DFT results

ordered Cs0.75Rb0.25Cl (Cmmm), +2% [010] uniaxial strain | DFT (PBE) | calculated smallest direct gap: 4.880 eV
In2Al3Sb2As3 (R3m), at 2 GPa | HSE06 hybrid DFT | calculated smallest direct gap: 0.389 eV
ordered Hf0.25Ti0.75O2 (P2) | DFT (PBEsol) | calculated smallest direct gap: 2.748 eV
ordered Sn0.125Ge0.875S0.125Se0.875 (Pm), +1.5% uniaxial deformation along [001], cell otherwise fixed | rVV10 | calculated smallest direct gap: 0.771 eV
ordered In0.25Ga0.25Al0.5P (P-4m2) | GW (G0W0 from PBE) | calculated smallest direct gap: 2.305 eV
ordered Cd0.5Zn0.5S0.25Se0.75 (Pm) | HSE06@PBE | calculated smallest direct gap: 1.818 eV
ScAlIn2O6 (R3), -1.5% [0001] uniaxial strain | PBEsol0 | calculated smallest direct gap: 4.856 eV
TiSiO4 (Cmmm), in the unit cell of SiGeO4 | MS2 | calculated smallest direct gap: 1.527 eV
rock-salt CsCl (Fm-3m), +2% [110] uniaxial strain | HSE06 hybrid DFT | calculated smallest direct gap: 6.298 eV [lab value: unstrained CsCl (Pm-3m): band gap 8.3 eV]
YSc2InN4 (I4/mmm), +0.75% [100] uniaxial strain | LAK | calculated smallest direct gap: 1.239 eV
Pb7GeO8 (Cm), (001) biaxial strain, ε = +1% | rev-vdW-DF2 | calculated smallest direct gap: 1.197 eV
ScPb2BiO6 (Imm2), in the unit cell of ScPb2SbO6 | RPBE | calculated smallest direct gap: 2.046 eV
YSc2GaN4 (C2/m), -2.4% [001] uniaxial strain | r2SCAN meta-GGA | calculated smallest direct gap: 0.731 eV
MgHgI4 (P-4m2) | HSE06@PBE | calculated smallest direct gap: 2.676 eV
KBiHf2O6 (Amm2), 8 GPa | DFT (PBEsol) | calculated smallest direct gap: 4.020 eV
SnSi4C5 (P3m1), +1.6% biaxial strain in the (0001) plane, other dimensions held | PBE0@PBE | calculated smallest direct gap: 3.927 eV
YGa2AlN4 (Pm) | DFT (PBE) | calculated smallest direct gap: 1.699 eV
ordered GeSe0.5Te0.5 (Cm) | HSE06@PBE | calculated smallest direct gap: 1.005 eV
AlSb (F-43m), -2% uniaxial strain along [111] | DFT-LDA | calculated smallest direct gap: 1.439 eV [lab value: unstrained AlSb (zincblende, F-43m): smallest direct gap 2.3 eV (295 K, critical point E0, electroreflectance)]
Ag2H2OS (Pm) | r2SCAN meta-GGA | calculated smallest direct gap: 0.319 eV
AlBN2 (P-3m1) | r2SCAN meta-GGA | calculated smallest direct gap: 2.509 eV
InAlO3 (Imma) | PW91 | calculated smallest direct gap: 1.767 eV
ordered In0.25Ga0.75Se0.75S0.25 (P3m1), 2 GPa | HSE06@PBE | calculated smallest direct gap: 1.433 eV
GaAl3O6 (R3), -1.2% biaxial strain in the (0001) plane | HSE06@PBE | calculated smallest direct gap: 6.565 eV [lab value: GaAl3O6 (alloy, R-3c): band gap 7.88 eV (film, XPS energy-loss onset)]
La3Ti2N3O4 (I-4m2), +2% [110] uniaxial strain | DFT (PBE) | calculated smallest direct gap: 0.985 eV
cubic CsPbF3 (Pm-3m) | vdW-DF-cx | calculated smallest direct gap: 2.909 eV
ordered Mg0.5Zn0.5S0.75Se0.25 (P3m1) | LAK (remark: doubtful: the cell isn't fully relaxed) | calculated smallest direct gap: 2.700 eV
Pb3ZrTi2O9 (Pm) | HSE06 hybrid DFT | calculated smallest direct gap: 3.664 eV
La3ReO8 (Cmcm), +3.38% shear strain between [010] and [100] | HSE06@PBE | calculated smallest direct gap: 3.434 eV
alpha-GeTe (R3m), -0.8% biaxial strain in the (0001) plane | HSE06 hybrid DFT | calculated smallest direct gap: 0.720 eV
AsI3, sheet, +2% biaxial strain in its plane | DFT (PBEsol) | calculated smallest direct gap: 2.331 eV
NaCl | SCAN | calculated smallest direct gap: 5.971 eV [lab value: band gap 9.0 eV]